Calculated properties

Crystal & Space group & Case & expt. & Method & Remark & Volume [Å³ per atom] \\
\hline
HfAl & P-6m2 & - & - & MACE-MPA-0 (machine-learned potential) & - & 19.4 \\
Cu & Fm-3m & - & volume = 11.79 Å³/atom (293 K, diffraction) & DFT-PBEsol & - & 11.3 \\
Li$_{2}$NbBiO$_{6}$ & R-3 & - & - & SevenNet-0 (machine-learned potential) & - & 11.8 \\
ordered HgS₀.₂₅Se₀.₂₅Te₀.₅ & R3m & - & - & DFT-PBE & - & 32.8 \\
In$_{3}$P$_{2}$As & I-4m2 & - & - & MACE-MPA-0+D3(BJ) (machine-learned potential) & - & 26.8 \\
pyrochlore Bi$_{2}$Sn$_{2}$O$_{7}$ & Fd-3m & - & - & SevenNet-l3i5 (machine-learned potential) & - & 14.1 \\
Fe6AlBiN2 & Fm-3m & - & - & PET-OMat-S (machine-learned potential) & - & 11.8 \\
rock-salt SnTe & Fm-3m & +3% biaxial strain in the (001) plane & unstrained SnTe (Fm-3m): volume = 31.55 Å³/atom (diffraction) & DFT-r2SCAN & - & 34.2 \\
Cs2LiInI6 & P4/mmm & - & - & DFT-PBEsol & - & 41.0 \\
SnWO5 & Pm & -1.2% uniaxial strain along [100] & - & DFT-PBEsol & - & 13.5 \\
Sr3TiRuO7 & I4mm & - & - & DFT-PBE & - & 13.3 \\
CdSc$_{2}$Te$_{4}$ & I-4 & - & - & DFT-PBE & - & 38.1 \\
bcc Fe & - & - & volume = 11.76 Å³/atom (298 K, diffraction) & SevenNet-0 (machine-learned potential) & - & 11.5 \\
PbZnSSe & R3m & - & - & MACE-MPA-0 (machine-learned potential) & doubtful: it relaxed to a cell whose proportions differ from the given one's by over 8% & 25.5 \\
NbZr$_{2}$N$_{3}$ & P-3m1 & - & - & TPSS & - & 11.7 \\
HgBa$_{2}$CuO$_{4}$ & P4/mmm & +3% biaxial strain parallel to (001) & - & MACE-MPA-0 (machine-learned potential) & - & 19.7 \\